compound & space group & theory & shear modulus [GPa] & tensile modulus [GPa] & measured \\
\hline
BeV2O6 & C2 & r²SCAN+U & 22 & 47 & - \\
beryllium orthovanadate (Be3V2O8) & C2 & r2SCAN & 55 & 144 & - \\
TaHfC2 & R-3m & PBEsol & 219 & 527 & TaHfC2 (alloy, Fm-3m): Young's modulus = 549 GPa (95.7% dense) \\
MgAs4 & P41212 & r2SCAN & 31 & 76 & - \\
Ir2SrP2 & P3221 & r2SCAN & 59 & 155 & - \\
Si3As4 & C2/m & r2SCAN & 23 & 53 & - \\
CoMoP & Pnma & r2SCAN & 131 & 338 & - \\
Hf4Ni4Ga2SbAs & I-4 & r2SCAN & 86 & 216 & - \\
InRhSc2 & P4/mmm & r2SCAN & 37 & 99 & - \\
Ir4Ga3As3Se6 & R-3 & r²SCAN+rVV10 & 73 & 183 & - \\
TiAl2BeO6 & Pnma & r2SCAN & 139 & 347 & - \\
cobalt(II) metavanadate (CoV2O6) & Pbcn & r²SCAN+U & 70 & 182 & - \\